{"formula": "Sr₄As₂O", "sg": "I4/mmm, no. 139", "xc": "MACE-MPA-0 (machine-learned potential)", "remark": "without LO-TO splitting", "highest optical phonon frequency at Γ [cm⁻¹]": 313}
{"formula": "HfSSe", "case": "sheet, +2.4% biaxial strain in its plane", "xc": "HSE06@PBE", "ionization potential (IP) [eV]": 6.52}
{"formula": "Ta₃Te₄", "sg": "C2/m, no. 12", "xc": "r2SCAN+SOC", "density of electronic states g(E) within roughly 0.2 eV on either side of the Fermi level [states/eV per atom]": 0.491}
{"formula": "Zr₆CN₅", "sg": "P2/m, no. 10", "case": "uniaxially strained by +1.2% along [100]", "xc": "r2SCAN", "largest N–ligand distance in the first coordination shell [Å]": 2.348, "mean transverse normal strain [%]": -0.294}
{"formula": "HgCrSbO₄", "sg": "Pnma, no. 62", "xc": "r2SCAN", "largest on-site spin moment [μB]": 3.520}
{"formula": "PbGe", "sg": "P3m1, no. 156", "xc": "PBEsol", "density of electronic states g(E) within roughly 0.2 eV on either side of the Fermi level [states/eV per atom]": 0.389}
{"formula": "ordered CsI₀.₇₅Br₀.₂₅", "sg": "Im-3m, no. 229", "xc": "PBE", "calculated band gap [eV]": 3.74}
{"formula": "CoSe", "sg": "P63/mmc", "xc": "PBEsol", "density of electronic states g(E) within roughly 0.2 eV on either side of the Fermi level [states/eV per atom]": 0.917}
{"formula": "β-Y2Si2O7", "sg": "C2/m", "case": "+3% biaxial strain in the (001) plane", "xc": "PBEsol", "calculated E_g (direct) [eV]": 4.522}
{"formula": "wurtzite GaP", "sg": "P63mc", "case": "-2.4% uniaxial strain along [0001], other dimensions held", "xc": "GW (G₀W₀@PBE)", "calculated band gap [eV]": 1.85, "experimental value": "GaP (P63mc): band gap 2.19 eV (nanostructure, film, 10 K, photoluminescence excitation)"}
{"formula": "Sr₂TiMoO₆", "sg": "I4/m, no. 87", "case": "(110) plane strained biaxially by +2%, remaining dimensions unchanged", "xc": "HSE06", "net magnetization [Bohr magnetons per atom]": 0.20}
{"formula": "Na8IrPtO8", "sg": "P4/m", "case": "+3.6% uniaxial strain along [110]", "xc": "PBEsol", "remark": "doubtful: a missing or small moment may come from starting with too little spin, or none", "density of electronic states g(E) within roughly 0.4 eV on either side of the Fermi level [states/eV per atom]": 0.774}
{"formula": "ordered In₀.₂₅Sc₀.₆₂₅Al₀.₁₂₅N", "sg": "P3m1, no. 156", "case": "in the In₂Ga₅AlN₈ lattice", "xc": "PW91", "calculated band gap [eV]": 1.66}
{"formula": "CdZn₂SSe₂", "sg": "Cm, no. 8", "case": "uniaxially strained by +1% along [100]", "xc": "PBEsol", "strain energy per atom [meV per atom]": 0.549, "uniaxial stress (tension positive) [GPa]": 0.756}
{"formula": "ordered In₀.₅Ga₀.₅P", "sg": "P3m1, no. 156", "case": "uniaxially strained by +2% along [0001]", "xc": "PBEsol", "mean transverse normal strain [%]": -0.414}
{"formula": "ordered W₀.₅Mo₀.₅Ge₀.₅Si₁.₅", "sg": "Amm2, no. 38", "case": "ε = -2.25% along [001], all other strain components zero", "xc": "PBE", "average nearest-neighbor distance [Å]": 2.577, "smallest first-neighbour distance of tungsten [Å]": 2.589, "largest W–ligand distance in the first coordination shell [Å]": 2.655}
{"formula": "LaLuF₆", "sg": "P2/m, no. 10", "xc": "PBEsol", "bulk modulus [GPa]": 76}
{"formula": "RuNi", "sg": "C2/m, no. 12", "xc": "PBEsol", "density ρ [g/cm^3]": 11.12, "average nearest-neighbor distance [Å]": 2.522, "unit-cell edge length a [Å]": 8.543, "length of lattice vector b [Å]": 2.592, "c [Å]": 4.382, "β (conventional cell) [°]": 100.5}
{"formula": "ScInAlN₃", "sg": "P3m1, no. 156", "case": "+1% (0001) biaxial strain", "xc": "PET-OMAD-S (machine-learned potential)", "volume per atom [Å³/atom]": 10.8}
{"formula": "CSi₃", "sg": "P-4m2, no. 115", "case": "P = 9 GPa", "xc": "GFN1-xTB (tight binding)", "lowest zone-center optical phonon frequency (negative if imaginary) [cm⁻¹]": 162.8}
{"formula": "NiCu₇In₄", "sg": "P-3m1, no. 164", "xc": "PET-OMat-S (machine-learned potential)", "volume per atom [Å³/atom]": 15.0}
{"formula": "chalcopyrite ZnGeAs₂", "case": "-1.5% (110) biaxial strain", "xc": "PBEsol", "remark": "doubtful: the gap is so narrow that the bands may be inverted", "conduction-band effective mass [m_e]": 0.02}
{"formula": "GeSi4", "sg": "C2", "xc": "PET-OMat-S (machine-learned potential)", "volume per atom [Å³/atom]": 21.0}
{"formula": "Co₄C₂AsCl", "sg": "P-6m2, no. 187", "xc": "SevenNet-0 (machine-learned potential)", "remark": "doubtful: it relaxed to a cell whose proportions differ from the given one's by over 8%", "formation enthalpy [eV per atom]": 0.14}
{"formula": "BiVO₄", "sg": "Cmmm, no. 65", "xc": "PBEsol", "remark": "without LO-TO splitting", "highest optical phonon frequency at Γ [cm⁻¹]": 694, "experimental value": "BiVO4 (monoclinic scheelite (clinobisvanite), C2/c): highest zone-centre phonon 826 cm⁻¹ (powder, Raman spectroscopy)"}
{"formula": "Ba₂TiMoO₆", "sg": "P4/mmm, no. 123", "case": "uniaxially strained by -2.4% along [110]", "xc": "PBEsol", "unit-cell edge length a [Å]": 3.955, "c [Å]": 8.111, "density ρ [g/cm^3]": 6.738, "average nearest-neighbor distance [Å]": 2.139, "smallest first-neighbour distance of titanium [Å]": 1.977, "largest Ti–ligand distance in the first coordination shell [Å]": 2.011}
{"formula": "MgRh₆P₄", "sg": "P-6m2, no. 187", "case": "-1% (0001) biaxial strain", "xc": "r2SCAN", "unit-cell edge length a [Å]": 6.956, "c [Å]": 3.576, "density ρ [g/cm^3]": 8.484, "average nearest-neighbor distance [Å]": 2.383, "smallest first-neighbour distance of magnesium [Å]": 2.870, "largest Mg–ligand distance in the first coordination shell [Å]": 2.930, "experimental value": "unstrained MgRh6P4 (P-6m2): a = 7.029, c = 3.519 Å (X-ray diffraction)"}
{"formula": "ordered Ga₀.₈₇₅Al₀.₁₂₅N", "sg": "P3m1, no. 156", "case": "-2% (0001) biaxial strain", "xc": "PBEsol", "out-of-plane strain normal to (0001) [%]": 0.979}
{"formula": "TiO2", "sg": "P3221", "case": "+0.75% biaxial strain in the (0001) plane", "xc": "PBEsol", "conduction-band effective mass [m_e]": 1.15, "experimental value": "unstrained TiO2 (anatase, I41/amd): electron mass 1 m_e (smallest effective mass, slightly oxygen-deficient)"}
{"formula": "YGaAl₂N₄", "sg": "P-42m, no. 111", "xc": "PBEsol", "hole eff. mass (directional harmonic avg.) [m_e]": 1.596, "Hill-averaged shear modulus G_H [GPa]": 58.73, "Young's modulus E in the Hill approximation [GPa]": 157.6, "single-crystal elastic constant C11 [GPa]": 215.9, "single-crystal elastic constant C12 [GPa]": 137.2}
{"formula": "PrLuAgZn", "sg": "P4mm", "case": "on the lattice of PrScAgZn", "xc": "r2SCAN", "remark": "doubtful", "density of electronic states g(E) within roughly 0.2 eV on either side of the Fermi level [states/eV per atom]": 1.405, "spin polarization near E_F [%]": 61.26, "largest on-site spin moment [μB]": 2.384}
{"formula": "RuIrSi₄", "sg": "R-3m, no. 166", "xc": "PBE", "density ρ [g/cm^3]": 7.272, "mean distance between the iridium site and the 8 closest atoms [Å]": 2.478}